First-principles data

Formula & Symmetry & Case & Functional & Remark & Result & lab value \\
\hline
sodium aluminum dioxide & I4̄2d, #122 & lattice parameters set to NaGaO₂ values & r2SCAN meta-GGA & - & static permittivity 8.7 & - \\
CdMgSe₂ & P4̄m2, #115 & - & DD-r²SCANH & - & computed band gap 2.96 eV & - \\
GeLa₃Te₂ & P3̄m1, #164 & - & DFT (PBEsol) & without LO-TO splitting & top optical phonon 153 cm-1 & - \\
AlCd₂In₃O₈ & R3̄m, #166 & - & r2SCAN meta-GGA & - & mean electron mass 0.23 m_e & - \\
GaAlBAs3 & P3m1 & - & SOGGA11 & - & shear modulus (Hill average) 43.58 GPa; Young's modulus (Hill average) 112.0 GPa; elastic constant C11 145.6 GPa; elastic constant C12 51.60 GPa; elastic constant C13 48.89 GPa & - \\
dipotassium monosulfide & Fm3̄m, #225 & +3% strain applied along the [111] axis & WC & - & computed smallest direct gap 2.575 eV & - \\
AuGaZr & F4̄3m, #216 & +1.5% strain applied along the [001] axis & SevenNet-l3i5 (machine-learned potential) & - & energy relative to the unstrained cell 0.969 meV/atom; uniaxial stress, positive in tension 0.968 GPa & - \\
CuNbPdRu & Pmmm, #47 & - & LDA (VWN) & - & density of states within about 0.2 eV of the Fermi level 0.269 states/eV per atom; mean Fermi velocity 4.445 10⁵ m/s & - \\
Cu₂HgS₄Sn & I4̄2m, #121 & +2% strain applied along the [110] axis & HSE06 hybrid DFT & - & computed smallest direct gap 0.667 eV & unstrained Cu2HgS4Sn (I-42m): band gap = 0.83 eV (powder, UV/Vis/NIR diffuse reflectance) \\
YRhAuCu & Pmmm & on the lattice of YRhAuAg & DFT (PBEsol) & - & density of states within about 0.2 eV of the Fermi level 0.139 states/eV per atom; Drude plasma energy (mean over directions) 3.396 eV; resistivity times mean free path, ρλ (mean over directions) 34.32 10⁻¹⁶ Ω m² & - \\
zinc telluride & F4̄3m, #216 & external pressure of 4 GPa & PET-OMat-S (machine-learned potential) & - & mean lattice thermal conductivity at 300 K 17.46 W/(m K); mean lattice thermal conductivity at 300 K with a single isotope of each element 18.37 W/(m K) & ZnTe (F-43m) at ambient pressure: thermal conductivity = 18 W/(m K) (300 K) \\
BLaPt₃ & Pm3̄m, #221 & - & PET-OMAD-S (machine-learned potential) & - & volume 16.9 Å³/atom & - \\